DFT results

[rVV10] trigonal GaInTe₂ (#156), (0001)-plane biaxial strain: +1.2% (remark: without LO-TO splitting): top optical phonon = 224 cm⁻¹
[PET-OMAD-S (machine-learned potential)] monoclinic PbSn₂Ca₃Te₆ (#12): volume = 32 Å³ per atom
[GGA-PBEsol] monoclinic WCa₃O₆ (#14), (100)-plane biaxial strain: -1.2%: volume = 12 Å³ per atom [experimental value: unstrained WCa3O6 (P21/c): volume 12.91 Å³/atom (diffraction)]
[LDA] CdHgZn4S2Te4 (C222): bulk modulus = 59 GPa
[GGA-PBEsol] Zr4Te3Se (C2) (remark: without LO-TO splitting): top optical phonon = 240 cm⁻¹
[r²SCAN+SOC] orthorhombic Ti₃HfC₂N₂ (#47): density of states within about 0.2 eV of the Fermi level = 0.277 states/eV per atom
[HSE06] SrZnC2O6 (R-3), -0.75% biaxial strain in the (10-10) plane: calculated band gap = 6.1 eV
[LDA (VWN)] tetragonal ZnPdSc₂ (#123): density of states within about 0.4 eV of the Fermi level = 0.751 states/eV per atom
[HSE06] KHg2InSe4 (I222), +4.5% shear strain between [100] and [010]: calculated smallest direct gap = 2.382 eV
[PET-OMAD-S (machine-learned potential)] In2Al2NP3 (Pmm2), +3% uniaxial strain along [010], other dimensions held: energy relative to the unstrained cell = 8.718 meV/atom, uniaxial stress, positive in tension = 4.523 GPa
[r²SCAN] In2SbAs (P-4m2) (remark: without LO-TO splitting): top optical phonon = 197 cm⁻¹
[r²SCAN] Sr4IrAu (P4/mmm): volume = 34 Å³ per atom